Calculated properties

At the r2SCAN0 level, Cs2Ge4O9 in P212121 shows a calculated energy band gap of 6.03 eV.
According to r2SCAN+U, CaAgNiReO6 in P21 has a bulk modulus B0 of 150 GPa.
According to HSE06, with r2SCAN's spin-orbit correction, SrCa2PbSe4 in P4/mmm (wavelength: 980, thickness: 1000, diameter: 20, bias: 1, gap: HSE06, bands: hse06) has a calculated photodiode band gap of 0.49 eV.
According to HSE, Rb2MgH4 in I4/mmm has a net magnetization of 0.00 μB/atom.
According to TASK, Rb2Sn2O3 in R-3m has a calculated TASK band gap indirectness (E_dir − Eg) of 0.00 eV.
At the DFT-LDA level, AcSn3 in Pm-3m shows a net magnetization of 0.00 μB/atom.
At the a fit to the RPA's screening (on r2SCAN's bands) level, Be6PN3 in Ia-3 shows a range-separation parameter of the model dielectric function of 1.38 Å⁻¹.
At the r²SCAN level, Dy3ZrNi4B16 (1 1 2) in I-4m2 (no spin) shows a specific surface energy of 2.35 J/m^2.
According to r2SCAN+rVV10, TlPS4 in I-4 has a cell volume per atom of 24.7 Å^3/atom.
At the GGA-PBEsol level, SrCo2Al9 in P6/mmm shows a ρ(300 K) of 13.0 μΩ cm.
At the r²SCAN level, Fe2Al3Ti5N10 in P3m1 shows a net magnetization of 0.00 μB/atom.
At the Boltzmann equation in PET-OMat, on a structure that the potential relaxed and DFT didn't level, LiTiIrSi in F-43m (temperature: 300) shows an average lattice thermal conductivity at 300 K from the Boltzmann transport equation with a machine-learned potential of 20.14 W m-1 K-1, a lattice thermal conductivity (LTC) along the highest-LTC direction, MLFF-based BTE, 300 K of 20.14 W m-1 K-1, a smallest principal value of the MLIP-based BTE lattice thermal conductivity tensor at 300 K of 20.14 W m-1 K-1, a κL,max/κL,min at 300 K (MLIP, BTE) of 1.00, an average lattice thermal conductivity without isotope scattering at 300 K from the Boltzmann transport equation with a machine-learned interatomic potential of 21.11 W m-1 K-1 and a mean ratio of phonon linewidth to phonon frequency at 300 K from the Boltzmann equation with MLIP force constants of 0.50 %.
According to r²SCAN, γ'-MoC in P63/mmc has a ρ of 8.57 g/cm^3, an E_compound − E_competing phases of 231 meV per atom, an E_coh of 6.55 eV/atom and a DOS at EF of 0.67 per eV per atom. As measured, MoC (hexagonal close-packed) has a density of 8.88 g/cm³ (theoretical density).
According to r2SCANh, La4Ti3O12 in R32 has a calculated minimum direct energy gap of 3.88 eV, a bandgap calculated with spin–orbit coupling (SOC) of 3.81 eV, a ρ of 6.31 g/cm^3 and an E_compound − E_competing phases of 17 meV per atom. When La4Ti3O12 (R-3) is measured, the optical gap is 3.9 eV (at an unstated temperature, from a diffuse-reflectance Tauc plot, on a powder) and the band gap is 3.9 eV (powder, diffuse reflectance).
According to r²SCAN, BiSbO3 in P41 has a formation energy of -1.34 eV/atom.
According to r²SCAN, Hf3Zr2NbN6 in C2/m has a rigidity modulus of 156 GPa and an elastic modulus (E) of 394 GPa.